r2SCAN gives a two-dimensional crystal of GeP (two monolayers in the same orientation, phosphorus above germanium) an EA of 4.60 eV.
r2SCAN gives Au3InSb2 (space group I4/mmm, tetragonal) an electronic density of states near the Fermi level (within about 0.4 eV) of 0.396 states/eV per atom.
PBEsol gives rock-salt ZrC (space group Fm-3m, cubic) a volume of 12.7 A^3/atom. In the lab, it shows a volume of 12.98 Å³/atom (298 K, diffraction).
PBEsol gives BaSrEuBi2 (space group P2/m, monoclinic) (SL with (m, n) = (1, 1)) a heat of formation of -0.87 eV/atom.
PET-OMat-S (machine-learned potential) predicts that Ta2Nb5V5 (space group P2/m) (1 + 1 superlattice) has a Voigt–Reuss–Hill shear modulus of 17.96 GPa, a VRH-averaged elastic modulus E of 52.01 GPa, a Poisson's ratio νH in the Hill approximation of 0.448, an isotropic aggregate VP of 4.569 km s⁻¹, an isotropic aggregate VS of 1.406 km s⁻¹ and a Debye temperature from elastic wave velocities of 187.4 K.
BLYP gives Ni2Sn3 (space group P-3m1, trigonal) (remark: doubtful: it includes the strain energy of another functional's geometry) a heat of formation of 0.12 eV/atom.
PBEsol gives PdRhAl4 (space group P4/nmm, tetragonal) (SL with (m, n) = (2, 2)) an electronic density of states near the Fermi level (within about 0.4 eV) of 0.421 states/eV per atom.
PBEsol gives Ti4CoCuAl4 (space group P4mm, tetragonal) (SL with (m, n) = (2, 2)) a volume of 14.5 A^3/atom.
vdW-DF-C09 predicts that LuHBr2 (space group P63/mmc) has a theoretical bandgap energy of 3.46 eV.
LDA gives Au2Al (space group Pnma, orthorhombic) an electronic density of states near the Fermi level (within about 0.4 eV) of 0.205 states/eV per atom.
HISS predicts that Ca2Pd4SnGeSi2 (space group P4mm) (2 + 2 superlattice) has an electronic density of states near the Fermi level (within about 0.4 eV) of 0.369 states/eV per atom.
r2SCAN gives Na2Sr2ZnHgBi2 (space group P-4m2) (2 + 2 superlattice) a volume of 30.2 A^3/atom.